First-principles data

formula  space group  experimental value  method  remark  result
GdScO3  Pnma  -  PBE0  -  spin moment at the Gd site 6.86 μ_B
xenotime YPO₄  -  -  B3LYP  -  ΔEf -3.28 eV atom⁻¹
Tl₂TeBr₆  P4/mnc, no. 128  optical gap 2.06 eV (optical)  DFT-r2SCAN  -  calculated Eg^dir 2.50 eV
bismuthinite (Bi₂S₃)  -  formation enthalpy -0.296 eV/atom (298 K)  revPBE  it relaxed far from the starting structure  ΔEf -0.32 eV atom⁻¹
cubic SrTiO₃  Pm3̄m, no. 221  refractive index 2.41 (cubic, mean index); SrTiO3 (phase not stated): size of the birefringence 0.0024 (single crystal, fully 18O-substituted, approximate low-temperature maximum, under 1.40 kV/cm along [110], rotating analyzer)  revPBE  of the electrons alone, at long wavelengths  refraction index 2.51; double refraction 0.000
SrAl2O4  P21  volume 13.71 Å³/atom (diffraction)  SCAN  -  cell volume per atom 13.6 Å^3/atom
CaSi2B2O8  Pnma  a = 8.037, b = 7.722, c = 8.757 Å (298 K, diffraction, on the paper's own axes)  r2SCAN+D4  -  unit cell dimension a 8.000 Å; unit cell dimension b 7.717 Å; unit-cell parameter c 8.749 Å
CsNbB₂O₆  Pmn2₁, no. 31  a = 7.527, b = 3.988, c = 9.717 Å (diffraction, on the paper's own axes)  DFT-r2SCAN  -  unit cell dimension a 7.582 Å; unit cell dimension b 3.995 Å; unit-cell parameter c 9.770 Å